DFT (r2SCAN) gives rock-salt NSc (space group Fm-3m, No. 225) a Poisson's ratio (Hill average) of 0.187, a longitudinal speed of sound in a polycrystal of 10.12 km/s, a transverse speed of sound in a polycrystal of 6.281 km/s and an elastic Debye temperature of 914.3 K. As measured, NSc (Fm-3m) has a Debye temperature of 721 K. DFT (r2SCAN) predicts that cubic CdTe has a Poisson's ratio (Hill average) of 0.344, a longitudinal speed of sound in a polycrystal of 3.236 km/s, a transverse speed of sound in a polycrystal of 1.580 km/s and an elastic Debye temperature of 161.0 K. Experiment gives CdTe (F-43m) a Poisson's ratio of 0.4, a longitudinal speed of sound of 3.4 km/s (zincblende, 300 K), a transverse speed of sound of 1.7 km/s (zincblende, 300 K) and a Debye temperature of 162 K. TPSS gives rock-salt BrK (space group Fm-3m, No. 225) a Poisson's ratio (Hill average) of 0.256, a longitudinal speed of sound in a polycrystal of 2.896 km/s, a transverse speed of sound in a polycrystal of 1.659 km/s and an elastic Debye temperature of 162.6 K. Experiment gives it a Poisson's ratio of 0.282 (isotropic average of measured elastic constants), a longitudinal speed of sound of 3.032 km/s (NaCl structure, polycrystal, derived from elastic constants and density, VRH average), a transverse speed of sound of 1.695 km/s (isotropic speed) and a Debye temperature of 179 K (calorimetric). DFT (PBE) predicts that InSb (space group F-43m) (on the lattice of GaSb) has a Poisson's ratio (Hill average) of 0.405, a longitudinal speed of sound in a polycrystal of 4.111 km/s, a transverse speed of sound in a polycrystal of 1.640 km/s and an elastic Debye temperature of 178.1 K. When unstrained InSb (F-43m) is measured, the longitudinal speed of sound is 3.59 km/s (293 K), the transverse speed of sound is 1.91 km/s (293 K) and the Debye temperature is 202 K. When unstrained InSb (sphalerite, F-43m) is measured, the Poisson's ratio is 0.27. AM05 predicts that rock-salt NNb (cell parameters taken from ZrN) has a Poisson's ratio (Hill average) of 0.291, a longitudinal speed of sound in a polycrystal of 6.426 km/s, a transverse speed of sound in a polycrystal of 3.490 km/s and an elastic Debye temperature of 509.5 K. Measurements on unstrained NNb (Fm-3m) find a Poisson's ratio of 0.26 (sound velocity) and a Debye temperature of 363 K (calorimetric, heat capacity). Measurements on unstrained NNb (hexagonal epsilon-NNb, P63/mmc) find a longitudinal speed of sound of 8.77 km/s (ceramic, 300 K, ultrasonic interferometry) and a transverse speed of sound of 4.91 km/s (ceramic, 300 K, ultrasonic interferometry). DFT (r2SCAN) gives GeTe (space group Fm-3m, No. 225) (cell parameters taken from MnTe) a Poisson's ratio (Hill average) of 0.190. Measurements on unstrained GeTe (R3m) find a Poisson's ratio of 0.27 (resonant ultrasound spectroscopy at room temperature). DFT (PBEsol) predicts that zinc-blende BP has a Poisson's ratio (Hill average) of 0.134, a Vickers hardness (empirical estimate) of 24.73 GPa, a longitudinal speed of sound in a polycrystal of 11.35 km/s, a transverse speed of sound in a polycrystal of 7.383 km/s and an elastic Debye temperature of 1066 K. In the lab, BP (F-43m) shows a Poisson's ratio of 0.19, a microindentation hardness of 37 GPa (sphalerite (L.T.)) and a Debye temperature of 982 K. DFT (PBEsol) gives HfO2 (space group Pa-3) a Poisson's ratio (Hill average) of 0.317, a longitudinal speed of sound in a polycrystal of 6.163 km/s, a transverse speed of sound in a polycrystal of 3.191 km/s and an elastic Debye temperature of 473.1 K. As measured, HfO2 (P21/c) has a Debye temperature of 484 K (polycrystal, from elastic constants, from sonic-resonance elastic moduli). As measured, HfO2 (phase not stated) has a Poisson's ratio of 0.2. DFT (PBE) predicts that NaPb3 (space group Pm-3m, No. 221) has a Poisson's ratio (Hill average) of 0.343, a longitudinal speed of sound in a polycrystal of 2.346 km/s, a transverse speed of sound in a polycrystal of 1.147 km/s and an elastic Debye temperature of 123.2 K. PBE+D3 gives Al4P3N (space group P-43m) a Poisson's ratio (Hill average) of 0.266, a Vickers hardness (empirical estimate) of 8.619 GPa, a longitudinal speed of sound in a polycrystal of 8.364 km/s, a transverse speed of sound in a polycrystal of 4.723 km/s and an elastic Debye temperature of 603.3 K. PW91 predicts that alpha-Sn has a Poisson's ratio (Hill average) of 0.264, a Vickers hardness (empirical estimate) of 3.112 GPa, a longitudinal speed of sound in a polycrystal of 3.446 km/s, a transverse speed of sound in a polycrystal of 1.951 km/s and an elastic Debye temperature of 194.9 K. In experiments on it, the Debye temperature is 210 K (gray, calorimetric, low-temperature limit). In experiments on Sn (I41/amd), the Poisson's ratio is 0.342, the Knoop hardness is 0.0706 GPa (polycrystal, 50 g load), the longitudinal speed of sound is 3380 m/s, or 3.38 km/s (293 K) and the transverse speed of sound is 1.67 km/s (polycrystal, 295 K). DFT (PBEsol) gives cubic perovskite AgF3Ni (remark: doubtful) a Poisson's ratio (Hill average) of 0.389, a longitudinal speed of sound in a polycrystal of 4.795 km/s, a transverse speed of sound in a polycrystal of 2.047 km/s and an elastic Debye temperature of 302.7 K. WC gives cubic perovskite MgO3Ti a Poisson's ratio (Hill average) of 0.296, a longitudinal speed of sound in a polycrystal of 9.361 km/s, a transverse speed of sound in a polycrystal of 5.035 km/s and an elastic Debye temperature of 751.5 K. As measured, MgO3Ti (R-3) has a Debye temperature of 687 K (from elastic constants, from the density and sound velocities measured by Liebermann). As measured, MgO3Ti (ilmenite structure, R-3) has a longitudinal speed of sound of 8.38 km/s (polycrystal) and a transverse speed of sound of 4.49 km/s (polycrystal). DFT (PBE) gives CaTe2 (space group Pa-3) a Poisson's ratio (Hill average) of 0.345, a longitudinal speed of sound in a polycrystal of 3.077 km/s, a transverse speed of sound in a polycrystal of 1.495 km/s and an elastic Debye temperature of 150.6 K. DFT (PBEsol) gives Al2Sr (space group Fd-3m, No. 227) (cell parameters taken from BaAl2) (remark: doubtful) a Poisson's ratio (Hill average) of 0.159 and a transverse speed of sound in a polycrystal of 3.243 km/s. PBEsol+D3(BJ) predicts that bcc Ba has a Poisson's ratio (Hill average) of 0.204. Experimentally, it has a Poisson's ratio of 0.28 (bcc). revPBE gives cuprite Cu2O a Poisson's ratio (Hill average) of 0.480, a longitudinal speed of sound in a polycrystal of 4.252 km/s, a transverse speed of sound in a polycrystal of 0.837 km/s and an elastic Debye temperature of 119.0 K. In the lab, it shows a Poisson's ratio of 0.455 (Cu2O type, Hill average from single-crystal elastic constants, ultrasonic pulse), a longitudinal speed of sound of 4.5 km/s (single crystal) and a Debye temperature of 182 K (298 K, from Debye-Waller factor, using heavy-atom mass only, X-ray diffraction). DFT (PBE) predicts that cubic PbTiO3 (space group Pm-3m) has a Poisson's ratio (Hill average) of 0.276, a longitudinal speed of sound in a polycrystal of 6.043 km/s, a transverse speed of sound in a polycrystal of 3.361 km/s and an elastic Debye temperature of 480.3 K. As measured, PbTiO3 (tetragonal perovskite, P4mm) has a Poisson's ratio of 0.2. As measured, PbTiO3 (P4mm) has a Debye temperature of 337 K (polycrystal, calorimetric, specific heat). DFT (r2SCAN) gives cubic HfO3Pb (space group Pm-3m, No. 221) a Poisson's ratio (Hill average) of 0.277, a longitudinal speed of sound in a polycrystal of 5.513 km/s, a transverse speed of sound in a polycrystal of 3.061 km/s and an elastic Debye temperature of 422.3 K. DFT (PBEsol) gives perovskite CdCsF3 a Poisson's ratio (Hill average) of 0.318, a longitudinal speed of sound in a polycrystal of 4.190 km/s, a transverse speed of sound in a polycrystal of 2.165 km/s and an elastic Debye temperature of 276.8 K. When it is measured, the Poisson's ratio is 0.307 (perovskite (cubic), 298 K, Hill average from single-crystal constants, ultrasonic pulse), the longitudinal speed of sound is 4.226 km/s (cubic perovskite, 298 K, Hill average of single-crystal elastic constants, ultrasonic pulse) and the Debye temperature is 284.2 K (perovskite (cubic), 298 K, from elastic constants, from room-temperature elastic constants, Hill average). DFT (PBEsol) gives MoO2 (space group Fd-3m, No. 227) (cell parameters taken from MnO2) a Poisson's ratio (Hill average) of 0.372, a longitudinal speed of sound in a polycrystal of 5.371 km/s, a transverse speed of sound in a polycrystal of 2.422 km/s and an elastic Debye temperature of 368.5 K. DFT (r2SCAN) gives WS2 (space group Fd-3m) a Poisson's ratio (Hill average) of 0.233, a longitudinal speed of sound in a polycrystal of 4.490 km/s, a transverse speed of sound in a polycrystal of 2.648 km/s and an elastic Debye temperature of 335.8 K. Measurements on WS2 (2M (monoclinic, 1T' layers), C2/m) find a Debye temperature of 213.4 K (powder, calorimetric, heat capacity). DFT (LDA) predicts that SC16 AlAs has a Poisson's ratio (Hill average) of 0.250, a Vickers hardness (empirical estimate) of 6.800 GPa, a longitudinal speed of sound in a polycrystal of 5.722 km/s, a transverse speed of sound in a polycrystal of 3.301 km/s and an elastic Debye temperature of 398.9 K. When AlAs (F-43m) is measured, the longitudinal speed of sound is 5.7 km/s (approximate, derived from GaAs/AlAs superlattice line frequencies with elastic model, along growth axis, Raman folded acoustic phonons). When AlAs (cubic, F-43m) is measured, the Debye temperature is 417 K (300 K). When AlAs (sphalerite, F-43m) is measured, the microindentation hardness is 500 kgf/mm². When AlAs (zincblende, F-43m) is measured, the Poisson's ratio is 0.3. DFT (PBEsol) predicts that L12 InLa3 has a Poisson's ratio (Hill average) of 0.288, a longitudinal speed of sound in a polycrystal of 3.158 km/s, a transverse speed of sound in a polycrystal of 1.723 km/s and an elastic Debye temperature of 182.9 K. DFT (PBEsol) gives cubic SZn a Poisson's ratio (Hill average) of 0.307, a longitudinal speed of sound in a polycrystal of 5.464 km/s, a transverse speed of sound in a polycrystal of 2.883 km/s and an elastic Debye temperature of 358.1 K. Measurements on it find a Poisson's ratio of 0.28 (multispectral grade), a longitudinal speed of sound of 5.36 km/s (sphalerite), a transverse speed of sound of 2.78 km/s (from the shear modulus and density) and a Debye temperature of 315 K (cubic, 300 K). PBE+D3(BJ) gives B3 OZn a Poisson's ratio (Hill average) of 0.372, a longitudinal speed of sound in a polycrystal of 5.795 km/s, a transverse speed of sound in a polycrystal of 2.613 km/s and an elastic Debye temperature of 382.7 K. As measured, OZn (P63mc) has a Poisson's ratio of 0.36 (polycrystal, 298 K), a longitudinal speed of sound of 6350 m/s, a transverse speed of sound of 2.86 km/s (298 K) and a Debye temperature of 440 K (calorimetric, adiabatic calorimetry below 20 K). DFT (r2SCAN) predicts that Cs2HgSe (space group Fm-3m, No. 225) (cell parameters taken from Cs2HgTe) has a Poisson's ratio (Hill average) of 0.229, a longitudinal speed of sound in a polycrystal of 1.737 km/s, a transverse speed of sound in a polycrystal of 1.029 km/s and an elastic Debye temperature of 94.96 K. DFT (PBE) gives Al4AsP3 (space group P-43m, No. 215) a Poisson's ratio (Hill average) of 0.259, a Vickers hardness (empirical estimate) of 6.826 GPa, a longitudinal speed of sound in a polycrystal of 7.223 km/s, a transverse speed of sound in a polycrystal of 4.120 km/s and an elastic Debye temperature of 490.3 K. rev-vdW-DF2 predicts that GeH (space group P-3m1, No. 164) (remark: doubtful: two programs disagree under rev-vdW-DF2) has a Poisson's ratio (Hill average) of 0.189. DFT (LDA) predicts that rock-salt BaTe (space group Fm-3m) has a Poisson's ratio (Hill average) of 0.271, a longitudinal speed of sound in a polycrystal of 3.425 km/s, a transverse speed of sound in a polycrystal of 1.919 km/s and an elastic Debye temperature of 185.0 K. DFT (PBEsol) gives cubic Na3SbSe4 a Poisson's ratio (Hill average) of 0.386, a longitudinal speed of sound in a polycrystal of 2.679 km/s, a transverse speed of sound in a polycrystal of 1.154 km/s and an elastic Debye temperature of 132.2 K. DFT (LDA) predicts that L12 Ag3In (space group Pm-3m, No. 221) has a Poisson's ratio (Hill average) of 0.386, a longitudinal speed of sound in a polycrystal of 3.878 km/s, a transverse speed of sound in a polycrystal of 1.671 km/s and an elastic Debye temperature of 218.1 K.